First-principles data

revPBE run on IrCo2Ni in Pmmm, No. 47, (110)-oriented surface, 6.3 Å film (remark: not the ground state) finished: net spin moment = 1.19 μB per atom
DFT (PBEsol) run on Ti2FeCo in P4/mmm, No. 123 finished: net spin moment = 0.20 μB per atom
r2SCAN meta-GGA run on KMgNiO6I in P312, (11-20) surface, 5.2 Å film finished: net spin moment = 0.20 μB per atom
DFT (PBEsol) run on CoNiCu, (100) film, about 12 Å thick ({0001} on the underlying hexagonal axes), with Rh for the outermost Co finished: net spin moment = 0.48 μB per atom
r2SCAN meta-GGA run on LaMn2Ir2As12 in C2/m finished: net spin moment = 0.06 μB per atom
DFT (PBEsol) run on Heusler FeCo2In, (110)-oriented surface, 8.3 Å film finished: net spin moment = 1.29 μB per atom
PW91 run on LiFe6SiGe3 in R3m, No. 160 finished: net spin moment = 0.81 μB per atom
LDA (VWN) run on fct iron platinum, (110)-oriented surface, 7.6 Å film finished: net spin moment = 1.63 μB per atom
DFT (PBE) run on CrAs in Pnma finished: net spin moment = 1.22 μB per atom; vs measured: CrAs (zincblende, F-43m): saturation moment per atom = 1.5 μB (film, 300 K, epitaxial on GaAs(001), field in plane, SQUID magnetometry)
r2SCAN meta-GGA run on HfTiV2O8 in Immm, No. 71 finished: net spin moment = 0.17 μB per atom
DFT-LDA run on MnCo in Pm-3m, No. 221 finished: net spin moment = 1.97 μB per atom
DFT-LDA run on CoAgAl2 in P4/mmm, No. 123, (110)-oriented surface, 4.0 Å film (remark: doubtful) finished: net spin moment = 0.04 μB per atom
DFT (PBE) run on Co2Cu in P2/m, (001) surface, 6.2 Å film finished: net spin moment = 1.16 μB per atom
DFT (PBE) run on YMn6Sn4Ge2 in P6/mmm, No. 191 finished: net spin moment = 0.95 μB per atom; vs measured: saturation moment per atom = 0.9846 μB (hexagonal, Ge on 2c, single crystal, 1.8 K, DC magnetization)
DFT (PBEsol) run on NaMnH4 in Cmmm finished: net spin moment = 0.47 μB per atom
DFT (PBEsol) run on LiMnAs in P4/nmm, No. 129, (100)-oriented surface, 5.7 Å film (remark: not the ground state) finished: net spin moment = 0.86 μB per atom